Calculated properties

BaFMgP in P4/nmm, no. 129 by DFT-PBEsol => volume per atom 22 A^3/atom
Ca$_6$SeTe$_5$ in C2/m, no. 12 by DFT-PBEsol => volume per atom 30 A^3/atom
ZnAlAsS in R3m, -1.2% biaxial strain in the (0001) plane by MS-B86bl => volume per atom 21 A^3/atom
F$_6$SrV in R-3m, no. 166 by DFT-PBEsol => volume per atom 13 A^3/atom
TaPt2 in Cmcm by PET-OMat-S (machine-learned potential) (remark: doubtful) => volume per atom 16 A^3/atom; vs expt.: volume 15.90 Å³/atom (diffraction)
iridium (Ir), +1.6% (111) biaxial strain by GFN1-xTB (tight binding) => volume per atom 16 A^3/atom; vs expt.: unstrained Ir (Fm-3m): volume 14.15 Å³/atom (diffraction)
S$_3$Se$_3$SnZr$_2$ in P3m1, no. 156 by vdW-DF3-opt2 => volume per atom 24 A^3/atom
BCa$_3$O$_3$P in P6$_3$/mmc, no. 194 by SCAN+rVV10 => volume per atom 16 A^3/atom
YZrGe in P4/nmm by DFT-PBEsol => volume per atom 22 A^3/atom
InN$_3$ScY in P3m1, no. 156, -1.5% (10-10) biaxial strain by PET-MAD-S 1.6 (machine-learned potential) => volume per atom 13 A^3/atom
Ga$_2$OTi$_6$ in P-3m1, no. 164 by N12 => volume per atom 14 A^3/atom
B20 AlPd by AM05 => volume per atom 14 A^3/atom
AlInMgO$_4$ in R3m, no. 160 by DFT-PBEsol => volume per atom 11 A^3/atom
Pt$_5$Rh in Cmmm, no. 65, -3% (010) biaxial strain by DFT-r2SCAN => volume per atom 15 A^3/atom
titanium carbide (TiC) in I4/mmm, no. 139 by DFT-r2SCAN => volume per atom 10 A^3/atom; vs expt.: TiC (Fm-3m): volume 10.13 Å³/atom (diffraction)
CdF$_6$RbSb in P312, no. 149 by DFT-r2SCAN => volume per atom 20 A^3/atom
KHClI in Pm by DFT (LDA) => volume per atom 30 A^3/atom
TiTaCu2 in P-6m2 by EAM (force field) => volume per atom 15 A^3/atom
CuHfPdSi$_2$ in I-4m2, no. 119 by DFT-HSE06 => volume per atom 15 A^3/atom
AsBa$_2$Ga$_2$PRh$_4$ in Amm2, no. 38 by r2SCAN-L => volume per atom 21 A^3/atom
GaIn$_4$P$_2$Sb$_3$ in R3m, no. 160, +1.6% (0001) biaxial strain by PET-OMat-S (machine-learned potential) => volume per atom 32 A^3/atom
HfO$_6$Pb$_2$Ti in Imm2, no. 44, at 12 GPa by DFT-PBEsol => volume per atom 13 A^3/atom
SSiTe in R-3m, no. 166, +0.75% (0001) biaxial strain by optB86b-vdW => volume per atom 23 A^3/atom
AgSr$_2$Zn in Amm2, no. 38 by DFT-PBEsol => volume per atom 30 A^3/atom